DFT results

- Sb3Ga2N4As (#160): DFT-r2SCAN heat of formation 0.3 eV per atom
- Mg3Zn2Se2Te3 (#160), +3% (10-10) biaxial strain, out-of-plane dimension fixed: DFT-PBEsol total energy per atom referenced to zero strain 15.57 meV atom⁻¹, mean in-plane stress σ_∥ (positive = tensile) 2.746 GPa
- Ca2CdI2Br4 (#12): HLE17 hole effective mass m_h* harmonically averaged over directions 1.421 m0
- D022 WNi3: GAM cell volume per atom 12 A^3/atom
- SrAg5In (#119): HSE12s computed band gap 0.0 eV
- pseudocubic Si3P4 (#215), (110) in-plane biaxial strain of -1.5%: DFT-r2SCAN total energy per atom referenced to zero strain 5.206 meV atom⁻¹, mean in-plane stress σ_∥ (positive = tensile) -2.978 GPa
- Fe6Al3VSi2 (#65), +0.8% uniaxial deformation along [001]: DFT-PBEsol (remark: without LO-TO splitting) highest Γ-point phonon frequency 396 cm^-1
- Pb2SSe (#115): DFT-PBEsol heat of formation -0.3 eV per atom
- LiO (#71): MACE-MPA-0 (machine-learned potential) cell volume per atom 9 A^3/atom [experiment: LiO (P63/mmc): volume = 8.47 Å³/atom (diffraction)]
- HfZr2S2Se4 (#156): rev-vdW-DF2 computed band gap 0.3 eV
- Li2CdGeSe2Te2 (#42): DFT-PBEsol (remark: doubtful) hole effective mass m_h* harmonically averaged over directions 0.688 m0
- Li4Rh4PbSi3 (I4mm): DFT-r2SCAN lowest Γ-point phonon frequency excluding acoustic modes (imaginary reported as negative) 75.01 cm^-1